cubic Laves phase Rh2Y, -0.75% isotropic strain within the (001) plane by GGA-PBEsol => volume 17.1 Å³ per atom; vs experiment: unstrained Rh2Y (Fd-3m): volume = 17.56 Å³/atom (diffraction)
Y2CoGa8 (space group P4/mmm), -1% uniaxial strain along [001] by r²SCAN => volume 17.6 Å³ per atom
orthorhombic Al3Sn (space group Cmmm) by GGA-PBEsol => volume 19.2 Å³ per atom
Ca2ZrSnO6 (space group P4/mmm) by rigid-ion Morse (force field) => volume 13.5 Å³ per atom
BaPd2Sb2 (space group P4/mmm), +2% biaxial strain in the (001) plane by GGA-PBEsol => volume 25.3 Å³ per atom
monoclinic NbSe2Ta2Te4 (space group Cm), -1.5% uniaxial strain parallel to [001] by PBE+D3(BJ) => volume 23.3 Å³ per atom
trigonal In2S2Se (space group P-3m1) by PBE+D3(BJ) => volume 27.1 Å³ per atom
orthorhombic MnN2Si (space group Pna21) by CHGNet 0.3.0 (machine-learned potential) => volume 11.1 Å³ per atom; vs experiment: volume = 10.89 Å³/atom (diffraction)